With PBEsol, we obtain for CsCl-type CsAu (Pm-3m) (at 2 GPa) a calculated smallest direct gap of 0.981 eV.
Calculations on wurtzite MgO (shear strain of +1.8% between the [1$\bar{1}$00] and [0001] directions) with GW (G₀W₀@PBE) yield a calculated smallest direct gap of 5.494 eV. Experiment gives unstrained MgO (Fm-3m) a band gap of 7.77 eV.
With HSE06@PBE, we obtain for K2NiF4-type Sr$_2$ZrO$_4$ (uniaxial strain ε = +1% along [110]) a calculated smallest direct gap of 5.288 eV.
With PBEsol0, we obtain for AgAlSSe (No. 9) a calculated smallest direct gap of 3.228 eV.
With GW (G₀W₀@PBE), we obtain for TaO2F (P4/mmm) a calculated smallest direct gap of 4.216 eV. In experiments on TaO2F (perovskite-type with empty A site, Pm-3m), the band gap is 4.1 eV (powder, diffuse reflectance).
Calculations on Mg4SSe3 (Pm) (-1.2% uniaxial strain along [001]) with HSE06@PBE yield a calculated smallest direct gap of 3.741 eV.
Calculations on HgBe$_3$S$_2$Se$_2$ (No. 25) (-2% (010) biaxial strain) with r2SCAN yield a calculated smallest direct gap of 1.778 eV.
Calculations on La$_8$N$_4$Te$_3$Se$_3$ (No. 6) with revPBE yield a calculated smallest direct gap of 0.743 eV.